We ran SCAN on orthorhombic calcium metagermanate perovskite and found that its calculated band gap is 2.8 eV. When scheelite-type BaMoO4 (I41/a) is calculated with HSE06+D3, the calculated band gap is 5.7 eV. In experiments on it, the optical gap is 4.3 eV (scheelite, powder, solid-state synthesis at 900 C, crystallite size 154 nm, UV-Vis absorption). We ran G0W0@r²SCAN on ordered In0.5Al0.5P (I-42d, No. 122) (geometry: r2SCAN) and found that its calculated band gap is 2.6 eV. As measured, In0.5Al0.5P (alloy, F-43m) has a smallest direct gap of 2.69 eV (film, 5 K). We ran r²SCAN0 on ZnWO4 (P2/c) and found that its calculated band gap is 5.6 eV. We ran mTASK on rock-salt strontium telluride (geometry from r2SCAN plus rVV10 nonlocal correlation) and found that its calculated band gap is 3.5 eV. When SrTe (Fm-3m) is measured, the smallest direct gap is 3.6 eV (optical spectroscopy). When CdNa2Ge2S6 (Cc, No. 9) is calculated with HSEsol, the calculated band gap is 3.4 eV. When potassium copper niobium sulfide (K2CuNbS4) (Fddd, No. 70) (geometry from r2SCAN plus rVV10 nonlocal correlation) is calculated with r²SCANh, the calculated band gap is 2.9 eV. We ran HSE06+D3 on barium gadolinium indium selenide (Ba2GdInSe5) (Cmc2_1, No. 36) and found that its calculated band gap is 2.0 eV. In experiments on it, the band gap is 2.24 eV (diffuse reflectance).